Crystal  Symmetry  Case  Theory  Remark  Result  experiment
SrCuP  P63/mmc  -  GGA-PBE  doubtful  density of states within about 0.2 eV of the Fermi level 0.082 states/eV per atom  -
Ir3Ni2  C2/m, monoclinic  (100) facet, t_film = 7.5 Å  GGA-PBEsol  -  density of states within about 0.2 eV of the Fermi level 1.591 states/eV per atom  -
CuAu-ordered Ga2PAs  -  arsenic-site silicon (Si_As), 1-in-8 replacement  PBEsol+D3(BJ)  -  theoretical widest gap near the Fermi level 1.119 eV; theoretical gap between filled and empty levels 0.000 eV  undoped GaP0.5As0.5 (alloy, F-43m): band gap = 2.05 eV
wurtzite AlN  P63mc  Ge substituting for Al, 1 in 24  vdW-DF-cx  -  theoretical widest gap near the Fermi level 3.481 eV; theoretical gap between filled and empty levels 0.000 eV  undoped AlN (wurtzite, P63mc): band gap = 6.2 eV (298 K)
SiGe3  P-4m2, tetragonal  silicon-site phosphorus (P_Si), 1-in-8 replacement  optB88-vdW  -  theoretical widest gap near the Fermi level 0.352 eV; theoretical gap between filled and empty levels 0.000 eV  -
Al3GaN4  P-43m, cubic  -  HSE06@PBE  -  theoretical band gap 4.63 eV  Al0.75Ga0.25N (alloy, wurtzite, P63mc): band gap = 5.25 eV (film, 300 K, deep-UV photoluminescence)
CsRbO6Cl2  R3m  I substituting for Cl (site 2 of 2), 1 in 6  PBE+D4  -  theoretical widest gap near the Fermi level 3.898 eV; theoretical gap between filled and empty levels 3.898 eV  -
Ni3In2Bi2  C2/m, monoclinic  (110) facet, t_film = 7.9 Å  GGA-PBEsol  -  work function 4.23 eV  -